First-principles data

GGA-PBE run on sodium telluride (#225) finished: volume per atom = 33 A^3/atom [experiment: volume = 32.60 Å³/atom (diffraction)]
LDA (VWN) run on W3TiSi5 (Cm) finished: near-Fermi-level density of states (DOS, window half-width ≈ 0.2 eV) = 0.224 states/eV per atom
GGA-PBE run on Cd4Zn4STe7 (#8), -1% biaxial strain in the (100) plane finished: lattice parameter a = 19.50 Å, cell parameter along the b axis = 4.410 Å, lattice constant c = 14.75 Å, density = 5.463 g/cm³, average nearest-neighbor distance = 2.650 Å, smallest first-neighbour distance of zinc = 2.413 Å
GGA-PBEsol run on α-PbO2-type titanium dioxide, +1% uniaxial strain along [001] finished: calculated minimum vertical band gap = 2.652 eV [experiment: unstrained TiO2 (anatase, I41/amd): smallest direct gap = 3.5 eV]
PW91 run on RuSi2 (#225) finished: near-Fermi-level density of states (DOS, window half-width ≈ 0.2 eV) = 0.770 states/eV per atom, avg. Fermi velocity vF = 5.521 10⁵ m/s
r²SCAN run on In4Al2B2Sb3As5 (#38) finished: lattice parameter a = 8.152 Å, cell parameter along the b axis = 8.219 Å, lattice constant c = 11.96 Å, density = 5.280 g/cm³, average nearest-neighbor distance = 2.381 Å
GGA-PBE run on LuAg2FeO4 (C2/m) finished: lattice parameter a = 12.65 Å, cell parameter along the b axis = 3.269 Å, lattice constant c = 5.569 Å, density = 7.440 g/cm³, average nearest-neighbor distance = 2.081 Å, conventional-cell β = 98.28 °
GGA-PBEsol run on ZrGe4SiN8 (#160) finished: harmonic average of the effective mass of holes over crystal directions = 0.785 m_0, Hill shear modulus = 113.3 GPa, Hill-averaged Young's modulus = 291.7 GPa, second-order elastic constant C11 = 410.9 GPa, second-order elastic constant C12 = 153.7 GPa
GGA-PBEsol run on PdPtNi6Si8 (#6) finished: calculated VBM–CBM gap = 0.0 eV
GGA-PBEsol run on Al4P3N (#215) finished: volume per atom = 17 A^3/atom
GGA-PBE run on CdZnSSe (#25), -1% biaxial strain in the (010) plane finished: strain energy = 1.665 meV/atom, average of the two in-plane principal stresses (tension taken as positive) = -0.960 GPa
DFT-LDA run on orthorhombic iron disulfide, -1.6% uniaxial strain along [001] finished: volume per atom = 13 A^3/atom [experiment: unstrained FeS2 (Pnnm): volume = 13.61 Å³/atom (diffraction)]